Computed values

With BLYP, we obtain for Li2GeS3 (space group Imm2, no. 44) (remark: without LO-TO splitting) a maximum zone-center phonon frequency (no LO-TO splitting) of 392 cm^-1. With r2SCAN meta-GGA, we obtain for NaCd2ScSe3S (space group Cm) an E_form of -1.2 eV atom⁻¹. Calculations on Fe3Ga (space group Immm) with PET-OMat-S (machine-learned potential) (remark: without LO-TO splitting) yield a maximum zone-center phonon frequency (no LO-TO splitting) of 275 cm^-1. With HISS+SOC, we obtain for Zr6CSb (space group R-3, no. 148) a calculated bandgap of 0.0 eV. With r2SCAN+D3(BJ), we obtain for MgLa2TiO6 (space group C2/m, no. 12) (+2.4% [001] uniaxial strain) a mean atomic volume of 12 A^3/atom. Experiment gives unstrained MgLa2TiO6 (P21/c) a volume of 12.10 Å³/atom (diffraction). With MS0, we obtain for Ba3AsBr3 (space group Pm-3m, no. 221) (same cell size and shape as Sr3AsBr3) a calculated lowest direct band-gap energy E_dir of 0.892 eV. With r2SCAN meta-GGA, we obtain for ScYN2 (space group Pmm2) (remark: doubtful) a conduction-band effective mass of 0.22 m₀. Calculations on SnGeBi2Te5 (space group R3m, no. 160) (+0.8% [1-100] uniaxial strain) with rVV10 yield a calculated bandgap of 0.3 eV. With DFT-LDA, we obtain for Ru2Ga2Ge (space group P-3m1, no. 164) a DOS near EF (about ±0.2 eV) of 0.502 states/eV per atom. With HSE06 hybrid DFT, we obtain for BaCaZn2Pb2 (space group P-3m1, no. 164) a mean atomic volume of 29 A^3/atom. With rVV10, we obtain for GeClBr (space group Pmn21, no. 31) a mean atomic volume of 29 A^3/atom. With DFT (PBEsol), we obtain for Mg2Zn2S3Te (space group P3m1) a min. optical phonon freq. at Γ (imag. as negative) of 35.20 cm^-1, a directionally averaged lattice thermal conductivity κL at 300 K of 4.926 W/(m K), a κL perpendicular to c at 300 K of 5.905 W/(m K), a κph ∥ c at 300 K of 2.969 W/(m K) and a direction-averaged lattice contribution to the thermal conductivity at 300 K with every element isotopically pure of 5.082 W/(m K). With HSE06 hybrid DFT, we obtain for K2CuF2Br2 (space group C2/m, no. 12) a mass density of 3.472 g/cc, a mean nearest-neighbour (NN) spacing of 2.331 Å, a lattice constant a of 12.48 Å, a unit cell dimension b of 4.047 Å, a cell parameter along the c axis of 7.505 Å and an angle β between the conventional lattice vectors a and c of 121.0 °. With DFT (PBEsol), we obtain for NbMoPt6 (space group P-6m2, no. 187) a compression modulus of 289 GPa. With TM, we obtain for ZrTi2InB (space group P4/mmm) an E_form of -0.4 eV atom⁻¹. With HSE06 hybrid DFT, we obtain for SrBaBr2 (space group R-3m, no. 166) (same cell size and shape as SrCaBr2) a calculated bandgap of 0.0 eV. With HSE06 hybrid DFT, we obtain for ZnGa2SiAs4 (space group I-42m, no. 121) ((100) biaxial strain, ε = -1%) a calculated bandgap of 1.7 eV. Calculations on Mg2STe (space group P3m1, no. 156) (-3% [0001] uniaxial strain) with HSE06 hybrid DFT yield a lattice constant a of 4.329 Å, a cell parameter along the c axis of 13.56 Å, a mass density of 3.143 g/cc, a mean nearest-neighbour (NN) spacing of 2.544 Å, a distance from magnesium to the closest atom in its first coordination shell of 2.404 Å and a distance from Mg to its farthest first-shell neighbor of 2.784 Å. Calculations on CsCl-type KH (space group Pm-3m, no. 221) ((001) biaxial strain, ε = -2.4%) with DFT (PBEsol) yield a min. optical phonon freq. at Γ (imag. as negative) of 470.2 cm^-1, a mean electronic dielectric constant ε∞ of 3.286, a n∞ (orientational average) of 1.813 and a double refraction (ne − no) of 0.009. Experimentally, unstrained KH (cubic, Fm-3m) has a refractive index of 1.453 (at 589 nm). With DFT (PBEsol), we obtain for MgTiAg4 (space group Cmmm) a mean atomic volume of 17 A^3/atom. Calculations on Eu4CdSTe4 (space group R3m) with LDA+U yield a total magnetic moment per atom of 2.8 Bohr magnetons per atom. Calculations on Ag2CdSiSSe3 (space group Cm, no. 8) ((001) biaxial strain, ε = -1%) with DFT-LDA yield a calculated lowest direct band-gap energy E_dir of 0.398 eV. Calculations on CdBe7S5Se3 (space group P3m1, no. 156) ((0001) biaxial strain, ε = +1%) with DFT-LDA yield a calculated lowest direct band-gap energy E_dir of 1.980 eV. Calculations on CoMoCu (space group P4/nmm, no. 129) with r2SCAN meta-GGA yield a calculated bandgap of 0.0 eV.